We ran PW91 on rock-salt ZrC (Fm-3m) and found that its mean atomic volume is 13 Å^3/atom. Experiment gives it a volume of 12.98 Å³/atom (298 K, diffraction).

We ran DFT-PBE on RuNi (P4/mmm) and found that its mean atomic volume is 12 Å^3/atom.

We ran SevenNet-l3i5+D3(BJ) (machine-learned potential) on Zn4HgCdMg6O12 (P1) and found that its mean atomic volume is 13 Å^3/atom.

We ran SevenNet-0 (machine-learned potential) on ordered Y2Hf0.5Zr0.5O5 (Amm2) and found that its mean atomic volume is 16 Å^3/atom.

When TaNa2SbO6 (P21/c) is calculated with DFT-PBE, the mean atomic volume is 12 Å^3/atom.

When VTaH (Cm) is calculated with DFT-PBEsol, the mean atomic volume is 11 Å^3/atom.

When hexagonal GeO2 is calculated with rigid-ion Morse (force field), the mean atomic volume is 17 Å^3/atom. In experiments on it, the volume is 13.53 Å³/atom (diffraction).

We ran DFT-PBE on Sn2MgO3 (P21/m) and found that its mean atomic volume is 19 Å^3/atom.

We ran DFT-PBEsol on Sc4YN5 (Immm) and found that its mean atomic volume is 12 Å^3/atom.

We ran rev-vdW-DF2 on ordered WAsI0.25Br0.75 (Pm) and found that its mean atomic volume is 22 Å^3/atom.

We ran DFT (LDA) on 1T-Sc2CCl2 (P-3m1) and found that its mean atomic volume is 17 Å^3/atom.

We ran DFT (r2SCAN) on pyrite PtP2 and found that its mean atomic volume is 16 Å^3/atom. Experimentally, it has a volume of 15.40 Å³/atom (diffraction).

We ran DFT-PBEsol on Zn4SnO5 (I-4) and found that its mean atomic volume is 13 Å^3/atom.

We ran DFT-PBE on ordered KAu4Sn0.5Ge1.5 (Fmm2) and found that its mean atomic volume is 23 Å^3/atom.

When AgAuPt2 (C2/m) is calculated with PET-OMAD-S (machine-learned potential), the mean atomic volume is 16 Å^3/atom.

When VNbO4 (Imm2) is calculated with SevenNet-l3i5 (machine-learned potential), the mean atomic volume is 19 Å^3/atom.